[DFT (PBEsol)] RbLi2F3 (space group Immm): shear modulus (Hill average) = 17.37 GPa, Young's modulus (Hill average) = 46.57 GPa, Poisson's ratio (Hill average) = 0.341, longitudinal speed of sound in a polycrystal = 4.493 km/s, transverse speed of sound in a polycrystal = 2.208 km/s
[r2SCAN meta-GGA] AgIn3Sb2Te2 (space group P-4m2), ε_biax = +1% in the (001) plane (remark: doubtful: the gap is so narrow that the bands may be crossed or inverted): computed smallest direct gap = 0.029 eV
[GAM] LiCuInGaTe4 (space group I-4): volume = 32.9 Å³/atom
[HSE06 hybrid DFT] LaCuTe (space group P4/nmm): energy of formation = -0.89 eV/atom
[r2SCAN meta-GGA] CuAgO (space group Cmcm): volume = 13.7 Å³/atom
[r2SCAN meta-GGA] CaPb4Se5 (space group I4/m): mean electron mass = 0.24 m_e
[N12] CdCN2 (cadmium carbodiimide) (space group R-3m), [0001]–[11-20] shear strain: +1.5% (remark: without LO-TO splitting): top optical phonon = 2135 cm-1
[PET-MAD-S 1.6 (machine-learned potential)] PbGe2 (space group P-3m1): elastic constant C44 = 18.12 GPa, Poisson's ratio (Hill average) = 0.304, longitudinal speed of sound in a polycrystal = 3.386 km/s, transverse speed of sound in a polycrystal = 1.797 km/s, elastic Debye temperature = 194.3 K
[DFT-LDA] MgCdGe4 (space group P2/m): computed band gap = 0.00 eV
[vdW-DF3-opt2] 1T-titanium(IV) selenide: volume = 21.4 Å³/atom; vs experiment: volume 21.60 Å³/atom (diffraction)
[HSE06 hybrid DFT] In2Se (diindium selenide) (space group Cmcm): density of states within about 0.2 eV of the Fermi level = 0.188 states/eV per atom
[LDA (VWN)] damiaoite (PtIn2): density of states within about 0.2 eV of the Fermi level = 0.387 states/eV per atom, mean Fermi velocity = 11.16 10⁵ m/s